{"compound": "Rb5Na2Er3(IO3)F15", "space_group": "P3m1", "method": "r2SCAN+rVV10", "atomic volume [Å³/atom]": 17.0}
{"compound": "sodium tin arsenide (NaSn₄As₃)", "space_group": "R-3m, No. 166", "method": "r2SCAN", "atomic volume [Å³/atom]": 26.2}
{"compound": "lithium silver lead bromide (Li₂Ag₄PbBr₈)", "space_group": "C2/m, No. 12", "method": "r2SCAN+rVV10", "atomic volume [Å³/atom]": 24.8}
{"compound": "tetradymite (Bi2Te2S)", "space_group": "R-3m", "method": "r2SCAN+D4", "atomic volume [Å³/atom]": 32.3, "measured": "volume 32.29 Å³/atom (diffraction)"}
{"compound": "(NH4)4NbW3O12", "space_group": "I-4m2", "method": "r2SCAN", "atomic volume [Å³/atom]": 7.0}
{"compound": "Rh3Zn2Al", "space_group": "Cmmm", "method": "r2SCAN", "atomic volume [Å³/atom]": 13.2}
{"compound": "ScV₂MoC₃H", "space_group": "C2/m, No. 12", "method": "r2SCAN", "atomic volume [Å³/atom]": 10.1}
{"compound": "CoPt₃ intermetallic", "space_group": "Cmmm, No. 65", "method": "r2SCAN", "atomic volume [Å³/atom]": 14.6, "measured": "CoPt3 (Pm-3m): volume 14.06 Å³/atom (diffraction)"}
{"compound": "cesium chromium telluride (Cs₂CrTe₂)", "space_group": "Ibam, No. 72", "method": "r2SCAN", "atomic volume [Å³/atom]": 44.3}
{"compound": "hafnium trisulphide", "space_group": "P2₁/m, No. 11", "method": "HSE06+D3", "atomic volume [Å³/atom]": 19.6}
{"compound": "Li₄Bi₃ intermetallic", "space_group": "I4/mmm, No. 139", "method": "vdW-DF3-opt2", "atomic volume [Å³/atom]": 23.9}
{"compound": "Sc2Se3", "space_group": "Fddd", "method": "HSE06", "atomic volume [Å³/atom]": 24.2}
{"compound": "scandium titanium boride (Sc₂Ti₃B₁₀)", "space_group": "P6/mmm, No. 191", "method": "r2SCAN", "atomic volume [Å³/atom]": 9.1}
{"compound": "Ge5 Mn1 Se1 Te6", "space_group": "R3m, No. 160", "method": "r2SCAN", "atomic volume [Å³/atom]": 27.3}
{"compound": "In₄Bi₃ intermetallic", "space_group": "P2₁/m, No. 11", "method": "r2SCAN+rVV10", "atomic volume [Å³/atom]": 28.9}
{"compound": "PtVO4", "space_group": "Pc", "method": "r2SCAN+U", "atomic volume [Å³/atom]": 10.2}
{"compound": "Ag1 Al3 As2 Te2", "space_group": "P-4m2, No. 115", "method": "r2SCAN+rVV10", "atomic volume [Å³/atom]": 26.3}
{"compound": "TaReTe", "space_group": "F-43m", "method": "r2SCAN", "atomic volume [Å³/atom]": 20.2}
{"compound": "strontium lanthanum carbide (SrLaC₄)", "space_group": "I4₁/amd, No. 141", "method": "r2SCAN", "atomic volume [Å³/atom]": 17.8}
{"compound": "iron gallium arsenide (FeGa₃As₄)", "space_group": "P-4m2, No. 115", "method": "r2SCAN", "atomic volume [Å³/atom]": 22.4}
{"compound": "Bi8Te3", "space_group": "R-3m", "method": "vdW-DF-cx", "atomic volume [Å³/atom]": 34.2}
{"compound": "Ge2 Pt1 S2", "space_group": "R-3, No. 148", "method": "r2SCAN+rVV10", "atomic volume [Å³/atom]": 19.7}
{"compound": "Ba1 Nb1 O6 Ti1 Tl1", "space_group": "R3m, No. 160", "method": "HSE06", "atomic volume [Å³/atom]": 13.4}
{"compound": "Ge1 Mo1 O6 Sr2", "space_group": "P4/mmm, No. 123", "method": "r2SCAN+rVV10", "atomic volume [Å³/atom]": 11.8}
{"compound": "B2 Be1 Cr2 Si1", "space_group": "Amm2, No. 38", "method": "r2SCAN", "atomic volume [Å³/atom]": 8.7}
{"compound": "HgGe5Si2SbAs", "space_group": "P3m1", "method": "r2SCAN", "atomic volume [Å³/atom]": 25.3}
{"compound": "Ge2 La2 Te1", "space_group": "R-3m, No. 166", "method": "PBEsol", "atomic volume [Å³/atom]": 27.0}
{"compound": "PtZr2Se6", "space_group": "P-31m", "method": "r2SCAN+rVV10", "atomic volume [Å³/atom]": 24.9}
{"compound": "Al2 Br4 Cl2 F4 H14 Mg2 O14 Zn5", "space_group": "P-1, No. 2", "method": "r2SCAN+rVV10", "atomic volume [Å³/atom]": 12.4}
{"compound": "antimony arsenide", "space_group": "P6₃mc, No. 186", "method": "r2SCAN+D4", "atomic volume [Å³/atom]": 28.7, "measured": "SbAs (R-3m): volume 25.35 Å³/atom (diffraction)"}
{"compound": "BaNi₂ intermetallic", "space_group": "P2₁/m, No. 11", "method": "r2SCAN+rVV10", "atomic volume [Å³/atom]": 27.6}
{"compound": "BSO4F", "space_group": "P3", "method": "r2SCAN", "atomic volume [Å³/atom]": 12.4}